Simulation summary

crystal, symmetry, case, lab value, theory, remark, result
Li2CdPd, Fm-3m, "neutral antisite palladium on the cadmium sublattice, 32-site supercell, all Δμ = 0 relative to the elemental phases", -, WC, doubtful: it includes the strain energy of another functional's geometry, defect formation energy -0.08 eV
LaMnAs, P4/nmm, -, -, LDA, doubtful: it includes the strain energy of another functional's geometry, energy of formation -0.68 eV per atom
(100)-oriented InAl4P3As2 surface, Imm2, 6.0 Å thin film, -, GGA-PBEsol, -, mean distance to the nearest neighbour 2.397 Å; distance between the film's outermost nuclei 4.735 Å; shortest distance between two atoms 2.350 Å
AuSn4, C2/c, "antimony substitutional on tin, 1 out of 24", -, LDA, doubtful: it includes the strain energy of another functional's geometry, substitution energy 0.21 eV
A15 trivanadium silicide, -, "neutral antisite vanadium on the silicon sublattice, Si-rich environment, 32 atoms per supercell", -, MACE-MPA-0 (machine-learned potential), -, defect formation energy 2.36 eV
ordered Sn0.75Si0.25O2, P2/m, -, -, GGA-PBEsol, -, volume 11.0 Å³ per atom
ordered Sn0.2Si0.3Ge0.5, C2, "neutral silicon vacancy (site 2 of 2), supercell of 30 atoms", -, GGA-PBEsol, -, mean outward shift of the defect site's first shell of neighbours -0.408 Å; largest shift of a host atom 0.514 Å
(11-20)-oriented HgZnSeTe surface, R3m, 8.6 Å thin film, -, HSE06, -, electron affinity 4.05 eV
ordered Mg0.75Zn0.25O, Pm-3m, "neutral hydrogen interstitial, supercell of 32 atoms", -, GGA-PBE, -, largest shift of a host atom 0.308 Å
FePtNi, P3m1, -, -, EAM (force field), -, shear modulus (Hill average) 47.60 GPa; Young's modulus (Hill average) 130.6 GPa; elastic constant C11 272.6 GPa; elastic constant C12 147.2 GPa; elastic constant C13 109.0 GPa; elastic constant C33 261.2 GPa
MgZn2Te3, P3m1, "arsenic substitutional on tellurium (next to 4 Zn), 1 out of 12", -, GGA-PBE, doubtful: it includes the strain energy of another functional's geometry, substitution energy 1.38 eV
ordered Ge0.5Si2.5C, Amm2, -, -, r²SCAN, -, theoretical band gap 0.00 eV
ordered Ta0.8Nb0.2N, Amm2, "oxygen substitutional on nitrogen (site 4 of 5), 10% O-doped", -, GGA-PBEsol, doubtful, density of states within about 0.4 eV of the Fermi level 0.141 states/eV per atom
CuI, P3m1, "sheet, 1 layer", -, LDA, -, mean electron mass 0.32 electron masses
ordered GaP0.5Sb0.5, -, "film, in (11-20) orientation,, around 8 Å thick, {110} surface in the parent cubic setting", -, LDA, -, ionization potential 5.04 eV
Bi2SbAs3Se2Te7, -, 2D slab, -, GGA-PBE, doubtful, ionization potential 5.11 eV
Pt2SSe2Te, P3m1, "sheet, 1 layer", -, PW91, doubtful, ionization potential 5.11 eV
ScGe2SbS5, P3m1, -, -, SevenNet-0 (machine-learned potential), doubtful: it includes the strain energy of another functional's geometry, energy of formation -0.63 eV per atom
ordered Hf0.6Zr0.4N, R-3m, "neutral nitrogen vacancy (next to 6 Hf), supercell of 30 atoms", -, LDA, -, density of states within about 0.4 eV of the Fermi level 0.318 states/eV per atom
AuPdSn2, -, "film, in (11-20) orientation,, ~8 Å thick, outermost Sn replaced by Ag", -, GGA-PBEsol, doubtful, density of states within about 0.2 eV of the Fermi level 0.383 states/eV per atom
(100)-oriented Mg3H2Cl4 surface, I4/mmm, 10.9 Å thin film, -, HSE06@PBE, -, theoretical band gap 5.38 eV
GeSe2 (germanium diselenide), Fdd2, "(010) surface plane, 9.8 Å thin film", -, GGA-PBEsol, -, ionization potential 5.73 eV
Zr3ScN4, Pm-3m, -, -, GGA-PBE, -, volume 11.9 Å³ per atom
alpha-SnO, P4/nmm, "sheet, 2 layers", "SnO (P4/nmm): optical gap 4.2 eV (nanostructure, 1 layer, electron energy-loss onset)", rev-vdW-DF2, -, theoretical band gap 1.22 eV
(010)-oriented In3Al2P4Sb surface, Cm, 8.2 Å thin film, -, GGA-PBE, -, electron affinity 4.06 eV
(111)-oriented Cu3Au-type VIr3 surface, -, 11.0 Å thin film, -, r²SCAN, -, work function 5.36 eV
Na3PaF8 (sodium octafluoroprotactinate(V)), I4/mmm, "cadmium substitutional on sodium (site 1 of 2), 1 out of 6", -, r²SCAN+D3(BJ)-ATM, -, net spin moment of the cell 1 μB; largest spin moment on one atom 0.420 μB
(11-20)-oriented Ti3NbAl2C2 surface, P3m1, 6.1 Å thin film, -, GGA-PBE, -, surface energy 2.44 J/m²
BiSbSe3, R3m, "sheet, 3 layers", -, GLLB-SC, -, theoretical smallest direct gap 0.589 eV
stishovite (SiO2), P42/mnm, "(100) surface, 6.3 Å film", "SiO2 (amorphous): mean surface energy 0.259 J/m² (296 K, surface enthalpy, dried precipitated silica gel, heat of solution calorimetry)", AM05, doubtful: it includes the strain energy of another functional's geometry, surface energy 1.39 J/m²
RuNiGeSi, P2_1, "neutral germanium vacancy, 32-site supercell, all Δμ = 0 relative to the elemental phases", -, PET-OMAD-S (machine-learned potential), -, defect formation energy 1.54 eV
zinc-blende aluminum nitride, -, -, "band gap 5.4 eV (zincblende, 0 K)", HSE06@PBE, -, theoretical band gap 4.61 eV